First-principles data

Calculations on monoclinic Cl6K2Sn with r2SCAN yield a volume of 28 Å³ per atom. In experiments on Cl6K2Sn (P4/mnc), the volume is 27.61 Å³/atom (diffraction).
Calculations on CaO6SrZr2 [#123] with PBEsol yield a mean electron effective mass of 0.49 electron masses.
Calculations on FeNiPdPt [#47] (-3.6% biaxial strain in the (010) plane) with PBE yield a density of states within about 0.2 eV of the Fermi level of 0.902 states/eV per atom, a mean Fermi velocity of 3.057 10⁵ m/s, a spin polarisation near the Fermi level of -55.28 %, a largest spin moment on one atom of 3.124 μB, an energy relative to the unstrained cell of 33.24 meV/atom and a mean in-plane stress, positive in tension of -11.40 GPa.
Calculations on a 2D form of Ga2SSe (+2% biaxial strain in its plane) with HSE06@PBE yield a theoretical smallest direct gap of 2.520 eV.
Calculations on Ga4Na [#139] (+1% uniaxial strain along [001], other dimensions held) with LDA yield a theoretical band gap of 0.0 eV.
With PBE+D3(BJ), we obtain for AuITe2 [#51] (-3% biaxial strain in the (010) plane) an energy relative to the unstrained cell of 12.05 meV/atom and a mean in-plane stress, positive in tension of -2.156 GPa.
With PBE+D3(BJ), we obtain for rhombohedral MoS2 (-1% biaxial strain in the (0001) plane) an energy relative to the unstrained cell of 3.310 meV/atom and a mean in-plane stress, positive in tension of -2.932 GPa.
With PBE, we obtain for O9Pb3Ti2Zr [#25] (+1% biaxial strain in the (001) plane) (remark: doubtful) a mean electron effective mass of 1.25 electron masses.
With PBEsol, we obtain for GeMg2O6Ti [#146] (+3.6% biaxial strain in the (0001) plane) a lattice constant a of 5.197 Å, a lattice constant c of 13.46 Å, a density of 4.196 g/cm³, a mean distance to the nearest neighbour of 1.938 Å, a shortest distance from Ge to its first shell of neighbours of 1.886 Å and a longest distance from Ge to its first shell of neighbours of 2.017 Å.
With PBEsol, we obtain for thortveitite-type Ge2In2O7 [#12] (+3% biaxial strain in the (001) plane) a lattice constant a of 6.858 Å, a lattice constant b of 9.135 Å, a lattice constant c of 4.829 Å, a density of 5.499 g/cm³, a mean distance to the nearest neighbour of 1.831 Å and a shortest distance from Ge to its first shell of neighbours of 1.740 Å. Measurements on Ge2In2O7 (C2/m) find a = 6.647, b = 8.773, c = 4.918 Å (300 K, X-ray diffraction, on the paper's own axes).
With RPBE, we obtain for ZnMn2Te3 [P-3m1] a density of states within about 0.4 eV of the Fermi level of 0.237 states/eV per atom and a largest spin moment on one atom of 4.090 μB.
With PBEsol, we obtain for Au2Ge2LiNa [#44] (+1.6% biaxial strain in the (100) plane) a volume of 19 Å³ per atom.
With SCAN, we obtain for Mg2PbSeTe2 [#44] (+2% uniaxial strain along [010]) a theoretical smallest direct gap of 1.839 eV.
With PBEsol, we obtain for C2TaZr [#123] (remark: without LO-TO splitting) a highest zone-center phonon frequency of 639 cm⁻¹.
Calculations on AlFe3SiY [#194] with PBE yield a volume of 15 Å³ per atom.
Calculations on MgO4Zn3 [#8] (+2.4% biaxial strain in the (100) plane) with PW91 yield a theoretical smallest direct gap of 1.395 eV. As measured, MgO4Zn3 (alloy, P63mc) has a band gap of 3.83 eV (film, optical absorption).